Computed values

[DFT-r2SCAN] Ti6Zn2C in P-62m: cell volume per atom = 14.7 Å³ per atom
[r2SCAN+rVV10] PdCu3 in P63/mmc: E_f = -0.09 eV/atom
[DFT-r2SCAN] Ti2HfSn in Cmcm, on the lattice of Ti2TaSn: average nearest-neighbour interatomic distance = 2.777 Å, ⟨d_NN⟩ (Hf site, 14-fold coordination) = 3.051 Å
[DFT-HSE06] InBiS2 in C2/m, at 8 GPa: calculated E_g = 0.00 eV
[DFT-PBEsol] CaGeO in P4/nmm: bulk modulus K = 66 GPa
[DFT-HSE06] stannite Cu2ZnGeS4 in I-42m, -1.5% biaxial strain in the (001) plane: a = 5.228 Å, unit-cell edge length c = 10.92 Å, density = 4.377 g/cm3, average nearest-neighbour interatomic distance = 2.268 Å, minimum first-shell distance around S = 2.237 Å, maximum distance from S to its first-shell neighbors = 2.350 Å; vs experiment: unstrained Cu2ZnGeS4 (I-42m): a = 5.34 Å; unstrained Cu2ZnGeS4 (stannite, I-42m): density = 4.354 g/cm³ (300 K, X-ray)
[PET-OMat-S (machine-learned potential)] stannite Cu2HgSnS4, -1% uniaxial strain along [110] (remark: without LO-TO splitting): highest phonon wavenumber at q = 0 (without LO–TO splitting) = 321 cm^-1
[DFT-PBEsol] V6Pd2CuAu in Amm2, -3% uniaxial strain along [001], other dimensions held: lowest zone-centre optic mode frequency (negative when imaginary) = 68.81 cm^-1